First-principles data

## B1 lithium chloride, pressurized to 5 GPa
DFT (PBE) results
remark: without LO-TO splitting
ω_max(Γ): 252 1/cm
lab value: LiCl (Fm-3m): highest zone-centre phonon 201 cm⁻¹ (film, far-infrared transmission)

## tetragonal NiCuAl2 in P4/mmm, no. 123
DFT (PBEsol) results
ρ × λ (directional average): 10.78 10⁻¹⁶ Ω m²
ρλ perpendicular to the c-axis: 10.05 10⁻¹⁶ Ω m²
c-axis resistivity–mean free path product: 12.62 10⁻¹⁶ Ω m²
ν_VRH: 0.301
speed of sound (longitudinal, polycrystalline): 6.419 km s⁻¹
polycrystalline transverse sound velocity: 3.426 km s⁻¹

## cubic copper in Fm-3m, no. 225
DFT (PBEsol) results
dimensionless electron–phonon coupling λ_el-ph: 0.118
electron MFP at 300 K: 40.45 nm
lab value: electron–phonon coupling constant 0.08 (femtosecond pump-probe reflectivity)

## rock-salt niobium carbide in Fm-3m, no. 225, ε_biax = +1.6% in the (001) plane
DFT (PBEsol) results
calculated band gap E_g: 0.0 eV
lab value: unstrained NbC (Fm-3m): band gap 0 eV (a metal, no gap)

## cubic perovskite potassium tantalate, ε_biax = +2% in the (001) plane
DFT (PBE) results
average volume per atom: 13 Å³/atom
lab value: unstrained KTaO3 (Pm-3m): volume 12.69 Å³/atom (298 K, diffraction)

## Pd in Fm-3m, +0.75% biaxial strain in the (001) plane
WC results
average volume per atom: 15 Å³/atom
lab value: unstrained Pd (Fm-3m): volume 14.75 Å³/atom (diffraction)

## rhombohedral BeZnSe2 in R3m, no. 160, ε_biax = +1% in the (0001) plane
PBE0@PBE results
calculated smallest direct gap: 4.105 eV

## cubic LuPtSb in F-43m, no. 216, at the lattice parameters of LuNiSb
DFT (PBEsol) results
mean NN distance: 2.678 Å
average Pt-site bond length (8 nearest neighbors): 2.678 Å

## L12 AuCu3
DFT (PBE) results
N(E) within ~0.4 eV of E_F: 0.292 states/eV per atom

## A15 V3Pt
r2SCAN meta-GGA results
ΔE_f: -0.5 eV/atom

## tetragonal TiMo2Al in P4/mmm, no. 123
PET-OMAD-S (machine-learned potential) results
average volume per atom: 15 Å³/atom

## CdSe in P63/mmc
DFT (PBEsol) results
Debye temperature from elastic constants: 164.1 K
lab value: CdSe (P63mc): Debye temperature 180 K